FeCo3Ni3 (space group P6_3/m), neutral missing Co atom (V(Co)), 28-atom simulation cell by r2SCAN → average outward breathing displacement of the defect's nearest neighbours -0.026 Å, largest displacement magnitude among host-lattice atoms 0.057 Å
NbNi2Al5 (space group I4/mmm), (100) surface, 9.8 Å film by r2SCAN+rVV10 (remark: doubtful: it includes the strain energy of another functional's geometry) → surface energy γ 2.05 J m⁻²
Li3TaO4 (space group I-43m), Mg substituting for Li, 1 in 12 by TASK → computed largest Eg near the Fermi energy 4.561 eV, computed energy gap between occupied and unoccupied states 0.376 eV [experiment: undoped Li3TaO4 (alloy, Fm-3m): band gap 4.65 eV]
LaZnHfAs3 (space group P2_1/m), neutral missing As atom (V(As)) (next to 2 Hf, 3 La and 1 Zn), 24-atom simulation cell by OFR2 → DOS near EF (about ±0.4 eV) 0.190 states/eV per atom
V2NbWTe8 (space group Pmm2) by PBEsol+DMFT → largest paramagnetic-state d-shell local moment at long times 0.920 μB, maximum equal-time d-shell moment 2.071 μB, effective mass enhancement 1.744
V5Au (space group P2/m) by rSCAN → computed band-gap energy 0.00 eV
NbFeB4 (space group P6/mmm) by r2SCAN → DOS near EF (about ±0.4 eV) 0.372 states/eV per atom
(0001)-oriented CsMo3S3 surface (space group P6_3/m), film 8.8 angstroms in thickness by HSE06 → electron affinity χ 3.92 eV
MgCd3S4 (space group P-4m2) by r2SCAN50 → computed band-gap energy 5.01 eV
InGa5Sb6 (space group P1), Pb substituting for In, 1 in 4 by r2SCAN (remark: doubtful) → energy of substitution 1.05 eV
famatinite Cu3SbS4 (space group I-42m), Re replacing Cu (Re(Cu)) (site 1 of 2), sublattice concentration 1/12 by PET-MAD-S 1.6 (machine-learned potential) → energy of substitution 1.43 eV
PbCdBr2I2 (space group C2/m), 2D sheet, 2-layer stack by r2SCAN+D3(BJ) (remark: doubtful) → electron effective mass m* 0.80 m_0
(110)-oriented Ti4CrN5 surface (space group I4/mmm), film 8.4 angstroms in thickness by LDA (remark: not the ground state) → net spin moment 0.27 μB per atom
Cd2HgSeTe2 (space group P3m1) by Stillinger-Weber (force field) → bulk modulus K 46 GPa
Sr2Zn4AlGe3 (space group P-4m2), neutral missing Ge atom (V(Ge)) (4-fold site), 30-atom host supercell, chemical potentials taken from the elemental phases by r2SCAN → E_f 1.23 eV
Nb5AlSn2 (space group C2/c), Hf substituting for Nb (15-fold site), 1 in 20 by r2SCAN → average bond length at the dopant site (15 nearest neighbors) 3.154 Å, change in cell volume per atom 0.742 %
ZrSc2Ir6Co3 (space group C2/m) by r2SCAN+rVV10 → computed band-gap energy 0.00 eV
Cs2KMoBr6 (space group Fm-3m) by revTPSS → reciprocal of the direction-averaged inverse hole effective mass 2.928 m_0, highest spin magnetic moment among all atomic sites 2.433 μB
UNi2Ge2 (space group I4/mmm), La replacing U (La(U)), sublattice concentration 1/6 by PBEsol → lattice constant a 4.047 Å, cell parameter along the c axis 9.540 Å, average bond length at the dopant site (16 nearest neighbors) 3.162 Å, change in cell volume per atom 1.524 %
KRhSe2 (space group C2/m) by r2SCAN → bulk modulus K 59 GPa
(010)-oriented BaCo2Ga5 surface (space group Immm), film 10.3 angstroms in thickness by r2SCAN → average distance from each atom to its closest neighbor 2.449 Å, height difference between the highest and lowest nuclei in the film 9.174 Å, minimum interatomic distance 2.238 Å
(110)-oriented Ta2Nb2Ru surface (space group I4/mmm), film 6.8 angstroms in thickness by HSE06 → DOS near EF (about ±0.2 eV) 0.682 states/eV per atom
BaBiS2F (space group P4/nmm) by LDA → mean atomic volume 23.7 A^3/atom
(100)-oriented Zr2Zn3 surface (space group Fdd2), film 6.9 angstroms in thickness by PBEsol → surface energy γ 1.82 J m⁻²